First-principles data

Nb8Ta (I4/mmm); MACE-MPA-0 (machine-learned potential); elastic constant C11 234.3 GPa; elastic constant C12 126.0 GPa; elastic constant C13 127.0 GPa; elastic constant C33 232.9 GPa; elastic constant C44 -10.74 GPa
double perovskite Ba₂MnWO₆; DFT (PBEsol) (remark: not the ground state); elastic constant C11 67.76 GPa; elastic constant C12 111.0 GPa; elastic constant C44 76.44 GPa; largest spin moment on one atom 4.320 μB [measured: ordered moment 4.5 μB (cubic double perovskite, for Mn, 2 K, neutron powder diffraction)]
Pt5NiZn4 (P4/mmm); MACE-MPA-0 (machine-learned potential); elastic constant C11 137.1 GPa; elastic constant C12 202.4 GPa; elastic constant C13 169.0 GPa; elastic constant C33 214.3 GPa; elastic constant C44 80.67 GPa
SrCdSSe (R3m); MACE-MPA-0 (machine-learned potential); elastic constant C11 65.18 GPa; elastic constant C12 50.53 GPa; elastic constant C13 31.45 GPa; elastic constant C33 80.79 GPa; elastic constant C44 10.54 GPa